MoAl5 (P321): calculated and measured properties

Lattice constant c. Calculations give 43.84 Å with DFT (r2SCAN). Measurements give 43.98 Å (diffraction).

Volume. Calculations give 15.17 Å³/atom with DFT-PBEsol, 15.07 Å³/atom with PET-MAD-S 1.6 (machine-learned potential), 15.08 Å³/atom with r2SCAN+rVV10, 15.15 Å³/atom with PET-OMAD-S (machine-learned potential), 15.14 Å³/atom with DFT (r2SCAN), 15.11 Å³/atom with HSE12s, 15.17 Å³/atom with hybrid DFT (HSE06) and 17.04 Å³/atom with EAM (force field). In the lab it is 15.45 Å³/atom (diffraction).

Lattice constant a. Calculations give 4.889 Å with DFT (r2SCAN). In the lab it is 4.933 Å (diffraction).